Calculated properties

intermetallic FeCo5Ni12 (Cmmm, No. 65), neutral v_Co (site 2 of 3), simulation box of 36 atoms by HSE12s -> DOS within ~0.4 eV of EF 0.285 states/eV per atom, degree of spin polarisation around EF -26.66 %, net μ_spin per cell 49.22 μB, largest local magnetic moment (spin contribution) 3.429 μB
delta′-Ti2N, (1 0 1) surface, d_slab = 7.4 Å by HSE06 hybrid DFT -> computed band gap Eg 0.00 eV
Ti5NbIr6 (Immm), (001) surface, 12.2 Å film by r2SCAN meta-GGA -> DOS within ~0.2 eV of EF 0.849 states/eV per atom
ordered Mg0.25Zn0.75O (Cc, No. 9), Ga_Zn (site 3 of 3), sublattice concentration 1/12 by r2SCAN meta-GGA -> lattice parameter a 6.500 Å, cell length b 11.24 Å, c-axis length 6.137 Å, ⟨dNN⟩ (dopant site, 4-fold coordination) 1.880 Å, lattice volume change on a per-atom basis 0.828 %
intermetallic TaNb2Ru5 (Pbam, No. 55), Ti_Ta, sublattice concentration 1/4 by HSE06 hybrid DFT (remark: doubtful: it includes the strain energy of another functional's geometry) -> ΔE_sub -0.44 eV
ZnCu2SiSe4 (P1, No. 1) by sX-LDA -> computed band gap Eg 1.50 eV [measured: ZnCu2SiSe4 (Pmn21): band gap = 2.35 eV (roughly, a direct gap, at room temperature, by electrolyte electroreflectance, on a single crystal)]
intermetallic CoCu2Al8 (C2/m, No. 12), (0 0 1) surface, d_slab = 5.0 Å by r2SCAN meta-GGA -> average nearest-neighbour interatomic distance 2.412 Å, slab thickness d between the centres of the outermost atoms 3.534 Å, shortest interatomic distance 2.332 Å
scandium copper silicide ScCu2Si (Cmcm, No. 63), As_Si, sublattice concentration 1/8 by GGA-PBEsol -> ΔE_sub -0.25 eV
Zn2LaGeN (Cmcm, No. 63) by PET-OMAD-S (machine-learned potential) -> compression modulus 92 GPa
calcium zinc fluoride CaZnF5 (C2/c, No. 15), Hg_Zn, sublattice concentration 1/4 by r2SCAN meta-GGA -> DOS within ~0.4 eV of EF 0.470 states/eV per atom
CdHgZn2Se4 (Pm) by r2SCAN meta-GGA -> reciprocal of the direction-averaged inverse hole effective mass 0.224 m_e, Hill shear modulus 19.71 GPa, Hill Young's modulus EH 52.89 GPa, highest Γ-point phonon frequency of the simulation cell 209.5 cm-1, isotropic Poisson ratio (VRH) 0.342, speed of sound (longitudinal, polycrystalline) 3.662 km/s
intermetallic TiRuPtAl (P4mm, No. 99) by PET-OMat-S (machine-learned potential) -> compression modulus 196 GPa
manganese zinc carbide Mn2ZnC (P63/mmc, No. 194), (10-10) surface, d_slab = 9.7 Å by r2SCAN meta-GGA -> work function φ 3.83 eV
SrCdH4F8 (F222) by TPSSh (remark: doubtful: it includes the strain energy of another functional's geometry) -> ΔH_mix relative to SrH2F4 (Fddd) and CdH2F4 (Fddd) 2.305 meV atom⁻¹
intermetallic CoNi2 (P-3m1, No. 164) by GGA-PBEsol -> lattice parameter a 2.452 Å, c-axis length 6.021 Å, mass per unit volume 9.339 g cm⁻³, average nearest-neighbour interatomic distance 2.447 Å, shortest interatomic distance 2.447 Å
ScGa3Al3N7 (R3m) by r2SCAN meta-GGA -> E_form -0.96 eV/atom